DFT results

Measurements on unstrained Ti3C2Si (P63/mmc) find a volume of 11.96 Å³/atom (diffraction). At the PET-OMat-S (machine-learned potential) level, Ti3C2Si (P6_3/mmc) (-0.5% uniaxial strain along [1-100]) shows a volume of 12.1 Å³ per atom.

At the MACE-MPA-0 (machine-learned potential) level, GeZnO2 (Pmn2_1) shows a bulk modulus B0 of 21 GPa.

According to GW (G0W0 from LDA), AlGa2PAs2 (P3m1) (+2.4% uniaxial strain along [0001], other dimensions held) has a computed band gap Eg of 0.95 eV.

At the PBE level, Hf2BiKO6 (Amm2) (+3% biaxial strain in the (001) plane) shows an average in-plane stress (σxx + σyy)/2 (tensile > 0) of 7.952 GPa.

According to PBE+D4, Zn3S2Se (C222) has a formation enthalpy of -0.67 eV/atom.

According to PBEsol, PdNiGe2 (Pmn21) has a unit-cell edge length a of 3.518 Å, a b of 5.537 Å, a length of lattice vector c of 5.979 Å, a theoretical density of 8.850 g/cm³, an average distance from each atom to its closest neighbor of 2.406 Å and a shortest bond length from Pd to its first coordination sphere of 2.398 Å.

Measurements on BaTiS3 (hexagonal room-temperature phase, P63cm) find a band gap of 0.3 eV (300 K, scanning tunnelling spectroscopy). At the HSE03 level, BaTiS3 (R3m) shows a computed band gap Eg of 0.65 eV.

Experimentally, unstrained SnBaO3 (Pm-3m) has a volume of 13.87 Å³/atom (diffraction). According to rigid-ion Morse (force field), cubic SnBaO3 (-2.4% biaxial strain in the (110) plane) has a volume of 13.6 Å³ per atom.

At the PBEsol level, MoCuN2 (P6_3/mmc) (remark: doubtful) shows a density of states within about 0.2 eV of the Fermi energy of 0.664 states/eV per atom.

According to PBE, PbZrS (P4/nmm) (at 1 GPa) has a volume of 22.4 Å³ per atom.

At the SevenNet-l3i5 (machine-learned potential) level, Al2CuO2S2 (Imma) (+1.5% uniaxial strain along [010]) shows a volume of 13.0 Å³ per atom.

According to rSCAN, Co6MgGe6 (P6/mmm) (remark: doubtful: it includes the strain energy of another functional's geometry) has a formation enthalpy of -0.12 eV/atom.